[MACE-MPA-0 (machine-learned potential)] Re₃Fe₃Pd₂ intermetallic (space group #38): shear modulus (Hill average) = 75.41 GPa, Young's modulus (Hill average) = 200.9 GPa
[PET-MAD-S 1.6 (machine-learned potential)] Ga4Br7 (space group R-3m), +1.5% biaxial strain in the (0001) plane: volume = 33 Å³/atom
[DFT-PBE] lanthanum scandium tantalum oxide (La₂ScTaO₇) (space group #65) (remark: doubtful: it includes the strain energy of another functional's geometry): formation energy = -3.2 eV/atom
[rSCAN] ordered CrP₀.₅As₀.₅ (space group #187), at p = 6 GPa: density of states within about 0.2 eV of the Fermi level = 0.516 states/eV per atom, mean Fermi velocity = 4.634 10⁵ m/s, spin polarisation near the Fermi level = 28.52 %, largest spin moment on one atom = 2.486 μB
[r2SCAN0] hafnium zirconium titanium oxide (HfZr₂TiO₈) (space group #111), at p = 10 GPa: calculated band gap = 6.2 eV
[PBE+D3(BJ)] ordered SnS₁.₂₅Se₀.₇₅ (space group #8): calculated smallest direct gap = 0.672 eV [experimental value: SnS1.25Se0.75 (alloy, P-3m1): optical gap = 1.71 eV (300 K, piezoreflectance)]
[DFT (LDA)] hafnium disilicide (space group #70): density of states within about 0.2 eV of the Fermi level = 0.304 states/eV per atom
[SevenNet-l3i5 (machine-learned potential)] SnSi3 (space group P-4m2), on the lattice of GeSi3: bulk modulus = 102 GPa
[MACE-MPA-0 (machine-learned potential)] bismuth aluminum selenide (BiAlSe₃) (space group #161) (remark: without LO-TO splitting): highest zone-center phonon = 239 cm-1
[DFT-PBE] MgZnO2 (space group P4/mmm), -2.25% biaxial strain in the (100) plane: energy relative to the unstrained cell = 10.96 meV/atom, mean in-plane stress, positive in tension = -7.798 GPa
[SevenNet-l3i5 (machine-learned potential)] titanium manganese oxide (TiMnO₄) (space group #65): bulk modulus = 216 GPa
[DFT-PBE] Fe₇Co intermetallic (space group #12), ε_[001] = +3%, uniaxial: volume = 12 Å³/atom
[DFT-PBEsol] niobium vanadium molybdenum oxide (NbVMoO₈) (space group #8), ε_[001] = -1%, uniaxial: calculated smallest direct gap = 1.605 eV
[DFT-r2SCAN] high-temperature clinopyroxene LiCrSi₂O₆, magnetic ordering: ferromagnetic (remark: doubtful): largest spin moment on one atom = 2.387 μB [experimental value: LiCrSi2O6 (monoclinic pyroxene, low-temperature, P21/c): ordered moment = 2.06 μB (powder, for Cr, neutron diffraction)]
[DFT-PBEsol] Hg2MgSeTe2 (space group I-4m2): formation energy = -0.4 eV/atom
[DFT-PBEsol] 211 MAX phase Nb₂AlC: density of states within about 0.2 eV of the Fermi level = 0.394 states/eV per atom, shear modulus (Hill average) = 124.0 GPa, Young's modulus (Hill average) = 304.7 GPa, elastic constant C11 = 336.4 GPa, elastic constant C12 = 98.31 GPa, elastic constant C13 = 125.4 GPa [experimental value: shear modulus = 117 GPa (polycrystal, ultrasonic speeds of sound), Young's modulus = 294 GPa (polycrystal)]